First-principles data

HSE06 hybrid DFT gives the (100) surface of Mn2AlSi in I4/mmm (3.7 Å film) (remark: doubtful) a density of states within about 0.2 eV of the Fermi energy of 0.324 states/eV per atom and a spin polarisation of the electronic states near the Fermi level of 30.20 %.
r2SCAN meta-GGA gives La2AgAuSi2 in C2/m, no. 12 (remark: doubtful: the cell and its end members may not have kept one structure) a ΔH_mix relative to LaAuSi (P63/mmc) and LaAgSi (P63/mmc) of 3.225 meV atom⁻¹.
SOGGA predicts that Rb2K2Cd2SnSi in Amm2 has a Debye temperature Θ_D from the average sound velocity of 151.7 K.
GGA-PBEsol gives a (110) slab of Ba4MgIn in P4/mmm, no. 123 (12.0 Å thick layer) a calculated bandgap energy of 0.00 eV.
HSE06 hybrid DFT gives Ru3CuAl8 in Immm, no. 71 a calculated bandgap energy of 0.00 eV.
mBEEF predicts that ZnGeSbP in I212121 has an E_f of -0.07 eV per atom.
r2SCAN meta-GGA gives a (100) slab of FrNa2P in Pmmn, no. 59 (5.0 Å thick layer) an avg. NN distance r_NN of 2.947 angstrom, a film thickness measured between the outermost atomic centers of 2.770 angstrom and a smallest interatomic separation of 2.773 angstrom.
As measured, SrCO3 (Pnma) has a volume of 12.95 Å³/atom (diffraction). MACE-MPA-0 (machine-learned potential) predicts that strontium carbonate (SrCO3) in Ama2, no. 40 has a volume of 14.7 Å3/atom.
r2SCAN meta-GGA predicts that MgCdHf2Ti2O10 in Cm, no. 8 has a mean bond length at the Mg site for 6-fold coordination of 2.126 angstrom and a mean bond length at the Cd site for 6-fold coordination of 2.293 angstrom.
GGA-PBEsol predicts that the (110) surface of Zr4NbPd3 in P4/mmm (12.0 Å film) has a density of states within about 0.2 eV of the Fermi energy of 1.164 states/eV per atom.
optB88-vdW gives Y_Sr in BaSrAg2Te2F2 in P4mm, no. 99 (1 in every 4 substituted) an energy of substitution of 1.68 eV.
SevenNet-l3i5 (machine-learned potential) predicts that F_B in AlB2-type titanium diboride in P6/mmm, no. 191 (1 in every 16 substituted) has an energy of substitution of 2.07 eV.
GGA-PBEsol gives a (100) slab of LaCu2GaSn in P4/nmm, no. 129 (10.9 Å thick layer) (remark: doubtful: the cells may differ in a second way, such as a distortion that only some of them made, so their differences needn't come from the stated change) an E_vac − E_F of 4.01 eV.
r2SCAN+D3(BJ)-ATM predicts that a (010) slab of MgAg5Ga6 in C2/m, no. 12 (13.2 Å thick layer) has an E_surf of 0.91 J/m^2.
TPSS gives CsRb2K2LiBi2 in R-3m, no. 166 an E_f of -0.41 eV per atom.
GGA-PBEsol gives Ta_Nb in NbCoAl in I4mm, no. 107 (1 in every 9 substituted) an energy of substitution of 0.04 eV.
HSE06 hybrid DFT gives Ni5Ge in C2/m, no. 12 (remark: doubtful: it includes the strain energy of another functional's geometry) an E_f of -0.19 eV per atom.
HSEsol predicts that the (110) surface of TaNbSn in I4mm (12.4 Å film) has a density of states within about 0.2 eV of the Fermi energy of 0.585 states/eV per atom.
r2SCAN meta-GGA gives V_N^× (next to 3 In, 1 Sc and 2 Y) in Y2Sc3In3N8 in Cmm2, no. 35 (cell size N_atoms = 32) a mean outward relaxation of the nearest neighbours around the defect of 0.010 angstrom and a maximum atomic displacement in the host lattice of 0.114 angstrom.
HISS+SOC gives a free-standing 2D crystal of Bi5SbS4Te5 in Cm, no. 8 (2-layer) a calculated direct band gap of 0.583 eV.
GAM predicts that the (10-10) surface of Sc3PtZn3Si2 in P-62m (22.5 Å film) has a calculated bandgap energy of 0.00 eV.
r2SCAN meta-GGA predicts that a (010) slab of Sn2Te5 in C2/m, no. 12 (6.4 Å thick layer) has an avg. NN distance r_NN of 2.856 angstrom, a film thickness measured between the outermost atomic centers of 5.379 angstrom and a smallest interatomic separation of 2.781 angstrom.
rVV10 predicts that V_Se^× (next to 2 Mo and 1 W) in WMo3Se4Te4 in Pmm2, no. 25 (cell size N_atoms = 24) has a calculated largest gap near E_F of 0.240 eV and a calculated energy of the lowest unoccupied state relative to the highest occupied state of 0.240 eV.
r2SCAN meta-GGA gives the (010) surface of MgLa2Co2 in Immm (8.6 Å film) an E_vac − E_F of 3.25 eV.
HSE06 hybrid DFT gives Rh_Ir^× (site 1 of 2) in MoIr6Rh in P-6m2, no. 187 (24 atoms per supercell, pure elements as reference) (remark: doubtful: it includes the strain energy of another functional's geometry) an E_form of -0.02 eV.
GGA-PBEsol predicts that Rh substituting for Nb in Cu3Nb2O8 in P-1 (1 in 4) (remark: not the ground state; doubtful: the moment doesn't fit the electron count, so bands are partly filled on this k-mesh) has a density of states within about 0.4 eV of the Fermi energy of 0.421 states/eV per atom, a spin polarisation of the electronic states near the Fermi level of -6.49 %, a total spin moment m_s of the cell of 1.804 Bohr magnetons and a highest spin moment of any atom of 0.520 Bohr magnetons.
HLE16 predicts that perovskite samarium scandate has a highest spin moment of any atom of 5.571 Bohr magnetons.
r2SCAN+SOC predicts that a (010) slab of Sc2SbBi in Pbcm, no. 57 (3.6 Å thick layer) has an E_vac − E_CBM of 4.66 eV.
vdW-DF-C09 gives Sb_Te (site 3 of 8) in HfZr2PtTe8 in P3m1, no. 156 (1 in every 32 substituted) a density of states within about 0.4 eV of the Fermi energy of 0.289 states/eV per atom.
r2SCAN+D3(BJ)-ATM predicts that PdCuSn4 in Fmmm, no. 69 has a density of states within about 0.4 eV of the Fermi energy of 0.390 states/eV per atom.
Experiment gives TiNi (P21/m) a volume of 13.70 Å³/atom (diffraction). HSE06 hybrid DFT gives TiNi in P4/nmm a volume of 13.4 Å3/atom.
r2SCAN meta-GGA predicts that In2Cu2Sn in C2/c, no. 15 (remark: without LO-TO splitting) has a top zone-centre optical mode of 215 cm^-1.